compound & space group & system & theory & remark & result & experiment \\
\hline
ScLaPt2Al2 & P-3m1 & - & mBEEF & - & density of states within about 0.2 eV of the Fermi level 0.729 states/eV per atom & - \\
Fe1 Ni2 Te4 & C2/m, No. 12 & at 10 GPa & DFT-HSE06 & - & density of states within about 0.2 eV of the Fermi level 0.366 states/eV per atom & - \\
In3 Mg1 O1 & Pm$\bar{3}$m, No. 221 & - & DFT (LDA) & - & density of states within about 0.2 eV of the Fermi level 0.453 states/eV per atom; elastic constant C11 49.76 GPa; elastic constant C12 59.80 GPa; elastic constant C44 -9.80 GPa & - \\
Cu1 Sn1 Te2 & R$\bar{3}$m, No. 166 & - & DFT-PBEsol & - & density of states within about 0.2 eV of the Fermi level 0.372 states/eV per atom; mean Fermi velocity 7.925 10⁵ m/s; shear modulus (Hill average) 26.73 GPa; Young's modulus (Hill average) 70.64 GPa; elastic constant C11 95.08 GPa; elastic constant C12 47.40 GPa & - \\
IrNiCu & P3m1 & on the lattice of CoNiCu & DFT-PBEsol & - & density of states within about 0.2 eV of the Fermi level 1.077 states/eV per atom; mean Fermi velocity 3.056 10⁵ m/s; spin polarisation near the Fermi level -11.57 %; largest spin moment on one atom 0.380 μB & - \\
CsCl-type InLa & Pm$\bar{3}$m, No. 221 & - & HISS & - & density of states within about 0.2 eV of the Fermi level 0.319 states/eV per atom; mean Fermi velocity 5.352 10⁵ m/s & - \\
Ag4 Sb1 Sn1 & P4/mmm, No. 123 & (110) in-plane biaxial strain of +1.5%, no out-of-plane cell relaxation & DFT (LDA) & - & density of states within about 0.2 eV of the Fermi level 0.330 states/eV per atom; energy relative to the unstrained cell 6.611 meV/atom; mean in-plane stress, positive in tension 3.524 GPa & - \\
Hf1 N1 Y1 & P$\bar{6}$m2, No. 187 & - & DFT-r2SCAN & - & density of states within about 0.2 eV of the Fermi level 0.387 states/eV per atom & - \\
Al1 Mg3 Ti4 & P4/mmm, No. 123 & - & DFT-r2SCAN & - & density of states within about 0.2 eV of the Fermi level 0.718 states/eV per atom & - \\
Br6 Cd1 In1 V1 & P312, No. 149 & lattice fixed to that of InMnVBr$_6$ & DFT-HSE06 & - & density of states within about 0.2 eV of the Fermi level 0.092 states/eV per atom; spin polarisation near the Fermi level -70.10 %; largest spin moment on one atom 2.627 μB & - \\
Cu2 Rh1 & C2/m, No. 12 & - & DFT-HSE06 & - & density of states within about 0.2 eV of the Fermi level 0.608 states/eV per atom & - \\
WAlO4 & Cmmm & -3% uniaxial strain along [001] & rMS-RPBEl & - & density of states within about 0.2 eV of the Fermi level 0.194 states/eV per atom; energy relative to the unstrained cell 11.83 meV/atom; uniaxial stress, positive in tension -12.53 GPa & - \\
Ir1 Mn1 Ni1 V1 & Pmmm, No. 47 & +2% strain along the [100] axis, no transverse cell relaxation & DFT-r2SCAN & doubtful & density of states within about 0.2 eV of the Fermi level 0.767 states/eV per atom; mean Fermi velocity 3.211 10⁵ m/s; spin polarisation near the Fermi level -45.44 %; largest spin moment on one atom 3.487 μB; energy relative to the unstrained cell 4.167 meV/atom; uniaxial stress, positive in tension 5.056 GPa & - \\
FeCo2Ga & Fm-3m & +0.8% biaxial strain in the (001) plane & DFT-r2SCAN & - & density of states within about 0.2 eV of the Fermi level 0.420 states/eV per atom; mean Fermi velocity 4.729 10⁵ m/s; spin polarisation near the Fermi level -12.48 %; largest spin moment on one atom 2.967 μB; energy relative to the unstrained cell 1.290 meV/atom; mean in-plane stress, positive in tension 2.063 GPa & - \\
Mg1 Rh5 & R32, No. 155 & - & mBEEF & - & density of states within about 0.2 eV of the Fermi level 1.319 states/eV per atom & - \\
Heusler MnPd$_2$In & - & at 2.5 GPa & LDA (VWN) & - & density of states within about 0.2 eV of the Fermi level 0.497 states/eV per atom; mean Fermi velocity 6.649 10⁵ m/s; spin polarisation near the Fermi level -24.05 %; largest spin moment on one atom 3.840 μB & MnPd2In (Fm-3m) at ambient pressure: ordered moment 4.3 μB (for Mn, by neutron diffraction) \\